| crystal | space group | system | functional | remark | result | measured |
|---|---|---|---|---|---|---|
| wurtzite Al0.67Sc0.33N with Ca on 4.17% of the cation sites and O on 4.17% of the anion sites | - | zero pressure, one Al30Sc16Ca2N46O2 SQS | PBEsol | not checked against measurements | unit-cell dimension a 3.311 angstrom; lattice parameter c 4.920 angstrom | - |
| B2 MgAu | Pm-3m | - | RPBE | - | length of lattice vector a 3.3419 angstrom | a = 3.26 Å (CsCl type) |
| wurtzite Al0.75Sc0.25N with Si on 6.25% of the cation sites and compensating vacancies on 2.08% of the cation sites | - | (0001) film at -1% biaxial strain, one quasi-random Al32Sc12Si3N48 cell | PBEsol | not checked against measurements | unit-cell dimension a 3.186 angstrom; lattice parameter c 5.038 angstrom | - |
| SrTiO3 in its perovskite form | - | (001) film, -3% epitaxial strain, I4cm structure, pseudocubic cell with a ≤ b | LDA | not checked against measurements | length of lattice vector a 3.738 angstrom; lattice constant b 3.738 angstrom; c 3.983 angstrom; cell volume divided by the number of formula units 55.66 Å³; mean bridging-anion bond angle between neighbouring octahedra 166.6 degrees | - |
| wurtzite AlN with Mg on 16.7% of the cation sites and Si on 16.7% of the cation sites | - | (0001) film at -1% biaxial strain, one quasi-random Al32Mg8Si8N48 cell | LDA | not checked against measurements | unit-cell dimension a 3.069 angstrom; lattice parameter c 4.985 angstrom | - |
| Ni2LaAsN | Cmcm, no. 63 | axes a < c < b | r2SCAN | - | length of lattice vector a 3.705 angstrom; lattice constant b 11.371 angstrom; c 6.917 angstrom | a = 3.716, b = 11.415, c = 6.979 Å (300 K, powder X-ray diffraction, on the paper's own axes) |
| layered hexagonal (held flat) Al0.75Sc0.25N with La on 16.7% of the cation sites | - | clamped to the wurtzite phase's (0001) plane at +1% biaxial strain, one quasi-random Al28Sc12La8N48 cell | LDA | not checked against measurements | unit-cell dimension a 3.373 angstrom; lattice parameter c 4.677 angstrom | - |
| wurtzite AlN with Mg on 16.7% of the cation sites and Ti on 16.7% of the cation sites | - | (0001) film at +3% biaxial strain, one quasi-random Al32Mg8Ti8N48 cell | r2SCAN+rVV10 | not checked against measurements | unit-cell dimension a 3.281 angstrom; lattice parameter c 4.835 angstrom | - |
| rutile TiO2 with 4 interstitial H and 1 Ti vacancy in 16 formula units | - | lowest-energy configuration found, relaxed to zero stress, space group Cm, parent rutile axes with a ≤ b | PBEsol | not checked against measurements | length of lattice vector a 4.618 angstrom; lattice constant b 4.618 angstrom; c 2.935 angstrom; cell volume divided by the number of formula units 31.29 Å³; maximum deviation from 90° of the angles between lattice vectors 0.6 degrees | - |
| rutile TiO2 with 2 Sc for Ti and 1 W for Ti in 8 formula units | - | lowest arrangement found, stress-free, space group Imm2, the ideal rutile cell's axes a ≤ b | LDA | not checked against measurements | length of lattice vector a 4.609 angstrom; lattice constant b 4.609 angstrom; c 2.993 angstrom; cell volume divided by the number of formula units 31.79 Å³; maximum deviation from 90° of the angles between lattice vectors 0.9 degrees | - |
| vacancy-compensated Cr-doped Pca2₁ ZrO2, Cr on 12.5% of cation sites and vacancies on 3.12% of O sites | - | zero pressure, one Zr28Cr4O62 SQS | r2SCAN | not checked against measurements | unit-cell dimension a 5.252 angstrom; b 5.042 angstrom; lattice parameter c 5.090 angstrom | - |
| Nb2N | P-31m, no. 162 | - | r2SCAN | - | length of lattice vector a 5.302 angstrom; c 4.974 angstrom | a = 5.267, c = 4.988 Å (β) |
| Zintl phase TlNa | - | - | r2SCAN | the lattice has imaginary phonons at 295 K in one or more functionals | length of lattice vector a 7.489 angstrom | a = 7.47 Å (TlNa type) |
| wurtzite Al0.75Sc0.25N with As on 2.08% of the anion sites | - | stress-free, one quasi-random Al36Sc12N47As cell | PBEsol | not checked against measurements | unit-cell dimension a 3.247 angstrom; lattice parameter c 5.003 angstrom | - |
| zinc blende ZnO doped with 41.7% Mg on the cation sites | - | zero pressure, one Zn28Mg20O48 SQS | LDA | not checked against measurements | unit-cell dimension a 4.499 angstrom | - |
| layered hexagonal (held flat) AlN with Mg on 4.17% of the cation sites and O on 4.17% of the anion sites | - | stress-free, one quasi-random Al46Mg2N46O2 cell | LDA | not checked against measurements | unit-cell dimension a 3.283 angstrom; lattice parameter c 4.112 angstrom | - |
| anatase TiO2 with 1 Ca for Ti and 1 O vacancy in 16 formula units | - | lowest arrangement found, stress-free, space group Pm, the ideal anatase cell's axes a ≤ b | LDA | not checked against measurements; functionals give different space groups | length of lattice vector a 3.744 angstrom; lattice constant b 3.747 angstrom; c 9.724 angstrom; cell volume divided by the number of formula units 34.11 Å³; maximum deviation from 90° of the angles between lattice vectors 0.3 degrees | - |
| wurtzite-structure AlN containing 8.33 at.% zinc and 8.33 at.% zirconium relative to total cations | - | (0001) film, -1% biaxial strain, one Al40Zn4Zr4N48 SQS | r2SCAN+rVV10 | not checked against measurements | unit-cell dimension a 3.133 angstrom; lattice parameter c 5.048 angstrom | - |
| Ca/Ta co-doped zinc-blende AlN (25% Ca and 12.5% Ta, as fractions of cation sites) | - | zero pressure, one Al30Ca12Ta6N48 SQS | r2SCAN | not checked against measurements | unit-cell dimension a 4.632 angstrom | - |
| zinc blende Al0.67Sc0.33N doped with 4.17% Lu on the cation sites | - | zero pressure, one Al30Sc16Lu2N48 SQS | PBEsol | not checked against measurements | unit-cell dimension a 4.562 angstrom | - |
| perovskite CaTiO3 with 3 Hf for Ti in 8 formula units | - | one quasi-random cell, stress-free, space group P1, pseudocubic axes a ≤ b ≤ c | LDA | not checked against measurements | length of lattice vector a 3.826 angstrom; lattice constant b 3.839 angstrom; c 3.841 angstrom; cell volume divided by the number of formula units 56.39 Å³; mean bridging-anion bond angle between neighbouring octahedra 149.5 degrees; maximum deviation from 90° of the angles between lattice vectors 1.7 degrees | - |
| wurtzite-structure Al0.75Sc0.25N containing 4.17 at.% calcium and 4.17 at.% hafnium relative to total cations | - | zero pressure, one Al32Sc12Hf2Ca2N48 SQS | r2SCAN | not checked against measurements | unit-cell dimension a 3.274 angstrom; lattice parameter c 5.037 angstrom | - |
| vacancy-compensated Be-doped Pca2₁ Hf0.5Zr0.5O2, Be on 3.12% of cation sites and vacancies on 1.56% of O sites | - | (001) film, -2% biaxial strain, one Zr16Hf15BeO63 SQS | r2SCAN+rVV10 | not checked against measurements | unit-cell dimension a 5.139 angstrom; b 4.937 angstrom; lattice parameter c 5.146 angstrom | - |
| rock-salt MgO with 8 Be for Mg in 16 formula units | - | lowest arrangement found, stress-free, space group P1, pseudocubic axes a ≤ b ≤ c | PBEsol | not checked against measurements; the rock-salt cell is probably only metastable; the rock-salt cell is far from its ideal form | length of lattice vector a 3.950 angstrom; lattice constant b 4.309 angstrom; c 4.349 angstrom; cell volume divided by the number of formula units 18.49 Å³; maximum deviation from 90° of the angles between lattice vectors 1.5 degrees | - |
| zinc blende GaN doped with 45.8% Sc on the cation sites | - | zero pressure, one Ga26Sc22N48 SQS | r2SCAN+rVV10 | - | unit-cell dimension a 4.661 angstrom | - |
| wurtzite-structure GaN containing 25 at.% calcium and 25 at.% titanium relative to total cations | - | zero pressure, one Ga24Ca12Ti12N48 SQS | r2SCAN | not checked against measurements | unit-cell dimension a 3.377 angstrom; lattice parameter c 5.257 angstrom | - |
| wurtzite AlN alloyed with In at 16.7% of the cation sites | - | (0001) film, -2% biaxial strain, one Al40In8N48 SQS | r2SCAN | not checked against measurements | unit-cell dimension a 3.113 angstrom; lattice parameter c 5.166 angstrom | - |
| wurtzite-structure AlN containing 37.5 at.% zinc and 12.5 at.% molybdenum relative to total cations | - | zero pressure, one Al24Zn18Mo6N48 SQS | PBEsol | not checked against measurements; only r2SCAN+rVV10 found the lowest electronic state; an electronic state is unsure | unit-cell dimension a 3.203 angstrom; lattice parameter c 5.106 angstrom | - |
| layered hexagonal (held flat) ZnO with Be on 41.7% of the cation sites | - | stress-free, one quasi-random Zn28Be20O48 cell | r2SCAN+rVV10 | not checked against measurements | unit-cell dimension a 3.073 angstrom; lattice parameter c 4.810 angstrom | - |
| vacancy-compensated Y-doped Pca2₁ HfO2, Y on 18.8% of cation sites and vacancies on 4.69% of O sites | - | zero pressure, one Hf26Y6O61 SQS | HSE06 | not checked against measurements; the polar phase is strongly distorted | unit-cell dimension a 5.219 angstrom; b 5.108 angstrom; lattice parameter c 5.132 angstrom | - |
| Sc-doped layered hexagonal ZnO with charge-compensating cation vacancies (Sc on 4.17%, vacancies on 2.08% of cation sites), layers held flat | - | zero pressure, one Zn45Sc2O48 SQS | r2SCAN+rVV10 | - | unit-cell dimension a 3.422 angstrom; lattice parameter c 4.442 angstrom | - |
| rock salt AlN with Zr on 18.8% of the cation sites and compensating vacancies on 6.25% of the cation sites | - | stress-free, one quasi-random Al36Zr9N48 cell | r2SCAN | not checked against measurements | unit-cell dimension a 4.194 angstrom | - |